crystal & symmetry & method & result & experiment \\
\hline
hcp Ag & P6$_3$/mmc & GGA-PBEsol & calculated density 10.76 g/cm³; average nearest-neighbour interatomic distance 2.849 Å; a-axis lattice constant 2.849 Å; unit cell dimension c 4.736 Å; mean Ag-site bond distance (CN = 12) 2.866 Å & a = 2.93, c = 4.79 Å (diffraction); Ag (Fm-3m): density = 10.5 g/cm³ (bulk) \\
rhombohedral LiAgH$_2$ & R$\bar{3}$m & GGA-PBEsol & calculated density 4.792 g/cm³; average nearest-neighbour interatomic distance 1.750 Å; a-axis lattice constant 3.054 Å; unit cell dimension c 15.03 Å; mean H-site bond distance (CN = 4) 1.880 Å & - \\